First-principles data

r2SCAN+U gives Ca3MnO4 (C2/m) a largest spin moment within a sphere of 4.34 μB.

r2SCAN+U predicts that Sr3TiTa2O9 (C2/m) has a largest spin moment within a sphere of 0.69 μB.

r2SCAN+U+rVV10 predicts that WOF₃ (No. 12) has a largest spin moment within a sphere of 0.42 μB.

r²SCAN gives Sc₃Co (No. 62) a largest spin moment within a sphere of 0.74 μB, a mean spin splitting in the top 1 eV of filled states of 0.017 eV, a mean spin splitting in the bottom 1 eV of empty states of 0.014 eV, a largest spin polarisation of a current of 7 % and a best other order less best altermagnet of 2.3 meV per magnetic atom.

r²SCAN gives Mn₅Pd₆Sn (No. 10) a largest spin moment within a sphere of 4.17 μB.

r²SCAN gives Y₅Sc₄Al₄ (No. 12) a largest spin moment within a sphere of 0.23 μB.

r2SCAN+U gives Ca2FeWO6 (P-1) a largest spin moment within a sphere of 3.43 μB.

r2SCAN+rVV10 predicts that CsLiTcI₆ (No. 149) has a largest spin moment within a sphere of 2.32 μB.

r²SCAN predicts that La₁₂Co₅Al (No. 12) has a largest spin moment within a sphere of 1.53 μB.

r²SCAN predicts that Y12Co5Al (Immm) has a largest spin moment within a sphere of 1.52 μB.

r²SCAN gives K2GdF5 (Pnma) a largest spin moment within a sphere of 6.84 μB and a best other order less best altermagnet of -0.2 meV per magnetic atom.

r²SCAN gives V₆CrAl₂ (No. 164) a largest spin moment within a sphere of 1.36 μB.

r²SCAN predicts that YbMnGe (Pnma) has a largest spin moment within a sphere of 3.89 μB and a best other order less best altermagnet of -100 meV per magnetic atom.

r2SCAN+rVV10 predicts that K2NaNpSe4 (P2/m) has a largest spin moment within a sphere of 2.63 μB.

r²SCAN gives Ti2Zn3 (P4/m) a largest spin moment within a sphere of 0.75 μB and a best other order less best altermagnet of -50 meV per magnetic atom.

r²SCAN predicts that Lu₂MnO₂Se₂ (No. 115) has a largest spin moment within a sphere of 4.18 μB.

r²SCAN predicts that Fe₃ZnSb₁₂ (No. 148) has a largest spin moment within a sphere of 1.68 μB.

r²SCAN gives MnPd₄Au₇ (No. 2) a largest spin moment within a sphere of 4.32 μB.

Measurements on NiAs2O6 (P-31m) find an ordered moment of 2.11 μB (for Ni, neutron powder diffraction). r2SCAN+U gives NiAs₂O₆ (No. 162) a largest spin moment within a sphere of 1.75 μB.

r2SCAN+rVV10 gives MnTc2O8 (C2/m) a largest spin moment within a sphere of 3.97 μB.

r2SCAN+U+rVV10 predicts that BiCuF₆ (No. 12) has a largest spin moment within a sphere of 1.20 μB.

r²SCAN gives MnAg4Au4 (I4/mmm) a largest spin moment within a sphere of 4.35 μB.

r2SCAN+U+rVV10 predicts that MoSCl₃ (No. 15) has a largest spin moment within a sphere of 1.39 μB and a best other order less best altermagnet of -1.5 meV per magnetic atom.

r²SCAN gives Y₅Mn₂C₇ (No. 65) a largest spin moment within a sphere of 2.60 μB.

r²SCAN gives Zr2Mn3Ru (Cmcm) a largest spin moment within a sphere of 3.20 μB and a best other order less best altermagnet of -25 meV per magnetic atom.

r2SCAN+rVV10 predicts that Sr₂VS₄ (No. 11) has a largest spin moment within a sphere of 0.84 μB.

r²SCAN predicts that Ti₄AuZn₅ (No. 12) has a largest spin moment within a sphere of 0.80 μB.

r²SCAN gives K₃Ag₂HgF₉ (No. 12) a largest spin moment within a sphere of 0.38 μB.

r2SCAN+U gives Cu4O(PO4)2 (P-1) a largest spin moment within a sphere of 0.74 μB.

r²SCAN gives MgZnMn4S8 (I-4m2) a largest spin moment within a sphere of 3.64 μB, a mean spin splitting in the top 1 eV of filled states of 0.142 eV, a mean spin splitting in the bottom 1 eV of empty states of 0.050 eV, a largest spin polarisation of a current of 25 % and a best other order less best altermagnet of 3.8 meV per magnetic atom.

r²SCAN gives Mn₄PdS₈ (No. 12) a largest spin moment within a sphere of 3.36 μB.

r2SCAN+U predicts that Ca₂CoZrO₆ (No. 14) has a largest spin moment within a sphere of 1.01 μB, a mean spin splitting in the top 1 eV of filled states of 0.028 eV, a mean spin splitting in the bottom 1 eV of empty states of 0.031 eV and a best other order less best altermagnet of 0.0 meV per magnetic atom.